[B3LYP] chalcopyrite AuInTe₂: volume = 35 Å³ per atom
[PBEsol] CHf₂N₄ [P3̄m1]: volume = 12 Å³ per atom
[mBEEF] GaAlO2 [R-3m], -2.4% uniaxial strain along [1-100]: volume = 10 Å³ per atom
[SCAN+rVV10] Mg3ZnO4 [Cmmm], +1% biaxial strain in the (001) plane: volume = 9 Å³ per atom
[PBEsol] Cu₂GeLa₆Se₁₄Si [P3], ε_[11̄00] = -3.6%, uniaxial: volume = 24 Å³ per atom
[PBEsol] Pd₃Sn [Pmmn]: volume = 16 Å³ per atom [experiment: Pd3Sn (Pm-3m): volume 15.61 Å³/atom (diffraction)]
[PBEsol] AgGeO₄Sc [I4̄]: volume = 16 Å³ per atom
[MS0] AlGaSb₂ [R3m], biaxially strained by +1.2% in the (0001) plane: volume = 30 Å³ per atom